Crystal; Symmetry; System; Functional; Remark; Result; observed
Fe2CoNi; Pmmm; Ru substituting for Co, 25% Ru; PBEsol; -; "a 2.474 angstrom; unit-cell edge length b 3.513 angstrom; c-axis length 4.958 angstrom; average bond length at the dopant site (12 nearest neighbors) 2.497 angstrom; per-atom volume change ΔV/V0 0.041 %"; -
W3Te5S; Cm; -; rev-vdW-DF2; -; "density ρ 9.191 g cm⁻³; mean nearest-neighbour distance 2.595 angstrom; a 6.022 angstrom; unit-cell edge length b 10.42 angstrom; c-axis length 7.294 angstrom; β angle of the conventional unit cell 105.4 degrees"; -
tetragonal LaC2(110) surface; No. 139; 14.0 Å thin film; LDA; -; computed energy gap 0.0 eV; bulk LaC2 (I4/mmm): band gap = 0 eV (a metal, no gap)
Cd4S2SeTe; No. 6; -; PBEsol; doubtful: the gap is so narrow that the bands may be inverted; hole effective mass (harmonic mean over directions) 0.148 m₀; -
AuIn2Sn2(001) surface; No. 12; 12.7 Å thin film; PBE; -; surface energy σ 0.3 J m-2; -
Hf2ZrS6; C2/m; sheet, 1 layer; PBE; doubtful: it includes the strain energy of another functional's geometry; formation energy -1.6 eV per atom; -
Heusler MnNi2Ge; Fm-3m; (110) surface, 4.1 Å film; LDA; -; magnetic moment per atom 1.2 μB per atom; -
LaNiZnSi(100) surface; No. 65; 4.2 Å thin film; PBE; -; electron work function 3.8 eV; -
GeSb2Te4; No. 160; sheet, 2L; rev-vdW-DF2; doubtful; electron work function 5.2 eV; -
PbMgO2(100) surface; No. 129; 6.4 Å thin film; PBE+D3; -; electron affinity 3.3 eV; -
Zr2GeSiO8; No. 82; neutral silicon self-interstitial, 24-atom host supercell; PBE; -; maximum host-atom displacement 1.517 angstrom; -
Sn2GeSe6; No. 162; -; PBE+D3(BJ); -; formation energy -0.3 eV per atom; -
GeSb2Se2Te2; No. 8; sheet, 2L; rVV10; -; "mean nearest-neighbour distance 2.863 angstrom; z_max − z_min of the atomic positions 25.13 angstrom; average layer-to-layer distance 13.84 angstrom"; -
Ga3Al3P5As; No. 1; neutral phosphorus self-interstitial, 24-atom host supercell; revPBE; -; computed energy gap between occupied and unoccupied states 0.000 eV; -
MnZn3(0001) surface; No. 194; 8.7 Å thin film; vdW-DF; -; magnetic moment per atom 0.9 μB per atom; -
KSn2AsBr2; No. 187; neutral arsenic-on-bromine antisite, 24-atom cell, chemical potentials of the pure elements; r²SCAN; doubtful: it includes the strain energy of another functional's geometry; E_f 2.2 eV; -